Compound	Symmetry	System	experimental value	Theory	Remark	Result
monoclinic CdS8Zn7	Pm	aluminum replacing zinc (site 4 of 7), 1 in 14	-	HSE06	doubtful: the run may have ended in a false, metastable or unconverged electronic or spin state	calculated maximum bandgap in the neighbourhood of the Fermi energy 2.819 eV
trigonal In8SSe7	P3m1	neutral vacant selenium site (site 7 of 7), 48-atom cell	-	RS-DDH	-	calculated maximum bandgap in the neighbourhood of the Fermi energy 1.031 eV; calculated gap between the highest occupied and lowest unoccupied levels 1.031 eV
orthorhombic S4SnTi	P222_1	antimony replacing tin, 1 in 4	-	r2SCAN	-	calculated maximum bandgap in the neighbourhood of the Fermi energy 0.836 eV; calculated gap between the highest occupied and lowest unoccupied levels 0.000 eV
monoclinic LaO6Sr2Ta	P2_1/c	-	-	Hartree-Fock	-	calculated maximum bandgap in the neighbourhood of the Fermi energy 13.72 eV; calculated gap between the highest occupied and lowest unoccupied levels 13.72 eV
trigonal Ge5Si11	P3m1	neutral vacant silicon site (site 7 of 11), 64-atom cell	-	MN15	doubtful: the cell, or its vacuum, may be too small for this result	calculated maximum bandgap in the neighbourhood of the Fermi energy 2.018 eV; calculated gap between the highest occupied and lowest unoccupied levels 2.018 eV
monoclinic AlIn2N8Sc5	P2/m	neutral scandium-on-indium antisite (site 2 of 2), 32-atom cell	-	BLYP	-	calculated maximum bandgap in the neighbourhood of the Fermi energy 1.020 eV; calculated gap between the highest occupied and lowest unoccupied levels 1.020 eV
InGaN2	Amm2	neutral N vacancy (site 3 of 5), 32-atom cell	In0.5Ga0.5N (alloy, wurtzite, P63mc): band gap 1.75 eV (film, 295 K, optical absorption)	r2SCAN+D4	-	calculated maximum bandgap in the neighbourhood of the Fermi energy 1.587 eV; calculated gap between the highest occupied and lowest unoccupied levels 0.000 eV
rhombohedral K5LiSb2	R-3m	cadmium replacing lithium, 1 in 4	-	HSE06	-	calculated maximum bandgap in the neighbourhood of the Fermi energy 0.797 eV; highest spin moment of any atom 0.029 Bohr magnetons
Pt2SSe3	-	antimony replacing selenium (site 5 of 6) in a sheet, 16.7% Sb	-	HSE06	-	calculated maximum bandgap in the neighbourhood of the Fermi energy 1.182 eV; calculated gap between the highest occupied and lowest unoccupied levels 0.000 eV
orthorhombic CdF8Mg3	Cmmm	-	-	WC	-	calculated maximum bandgap in the neighbourhood of the Fermi energy 4.841 eV; calculated gap between the highest occupied and lowest unoccupied levels 4.841 eV
TiSi3C4	P3m1	-	-	PBE0-1/3	-	calculated maximum bandgap in the neighbourhood of the Fermi energy 2.741 eV; calculated gap between the highest occupied and lowest unoccupied levels 2.741 eV
trigonal GeSi11	P31m	neutral lithium in an interstitial position, 36-atom cell	-	r2SCAN	-	calculated maximum bandgap in the neighbourhood of the Fermi energy 0.574 eV; calculated gap between the highest occupied and lowest unoccupied levels 0.000 eV
TeI4	P-1	S substituting for I (1-fold site), 1 in 24	-	HSE06+D3(BJ)	doubtful: a missing or small moment may come from starting with too little spin, or none	calculated maximum bandgap in the neighbourhood of the Fermi energy 1.863 eV; calculated gap between the highest occupied and lowest unoccupied levels 0.000 eV
rhombohedral InN8Sc5Y2	R3m	phosphorus replacing nitrogen (site 3 of 8), 1 in 24	-	HSE06	-	calculated maximum bandgap in the neighbourhood of the Fermi energy 0.764 eV; calculated gap between the highest occupied and lowest unoccupied levels 0.764 eV
monoclinic Ag2F6Mn	C2/m	oxygen replacing fluorine (site 2 of 2), 5.56% O	-	r2SCAN	doubtful: the run may have ended in a false, metastable or unconverged electronic or spin state	calculated maximum bandgap in the neighbourhood of the Fermi energy 1.073 eV; calculated gap between the highest occupied and lowest unoccupied levels 0.147 eV
rhombohedral AlCd3InO6	R3m	neutral vacant oxygen site (site 3 of 6), 33-atom cell	-	HSE06	-	calculated maximum bandgap in the neighbourhood of the Fermi energy 0.229 eV; calculated gap between the highest occupied and lowest unoccupied levels 0.229 eV
monoclinic AlNbO4	-	-	-	HSE06	-	calculated maximum bandgap in the neighbourhood of the Fermi energy 5.117 eV; calculated gap between the highest occupied and lowest unoccupied levels 5.117 eV
monoclinic AgAsGeO5	C2/c	neutral vacant germanium site, 32-atom cell	-	r2SCAN+D3(BJ)-ATM	-	calculated maximum bandgap in the neighbourhood of the Fermi energy 0.961 eV; calculated gap between the highest occupied and lowest unoccupied levels 0.476 eV
monoclinic S7SeSn3Zr	Pm	neutral vacant sulfur site (site 6 of 7), 36-atom cell	-	BEEF-vdW	-	calculated maximum bandgap in the neighbourhood of the Fermi energy 0.692 eV; calculated gap between the highest occupied and lowest unoccupied levels 0.692 eV
monoclinic O11Sn4Sr4	Pm	-	-	AK13	-	calculated maximum bandgap in the neighbourhood of the Fermi energy 0.811 eV; calculated gap between the highest occupied and lowest unoccupied levels 0.475 eV
Ba2LaRuO6	R-3	-	-	TM	not the ground state	calculated maximum bandgap in the neighbourhood of the Fermi energy 0.481 eV; calculated gap between the highest occupied and lowest unoccupied levels 0.481 eV
tetragonal As3Ga4P	P-4m2	nitrogen replacing phosphorus, 1 in 4	As3Ga4P (alloy, F-43m): band gap 1.72 eV (film, photoluminescence)	HSE06	-	calculated maximum bandgap in the neighbourhood of the Fermi energy 0.952 eV; calculated gap between the highest occupied and lowest unoccupied levels 0.952 eV
tetragonal Hf2N2O	I4/mmm	arsenic replacing oxygen, 1 in 5	-	r2SCAN	-	calculated maximum bandgap in the neighbourhood of the Fermi energy 1.381 eV; calculated gap between the highest occupied and lowest unoccupied levels 0.000 eV
monoclinic KRbSe5	Cm	-	-	r2SCAN	-	calculated maximum bandgap in the neighbourhood of the Fermi energy 1.079 eV; calculated gap between the highest occupied and lowest unoccupied levels 1.079 eV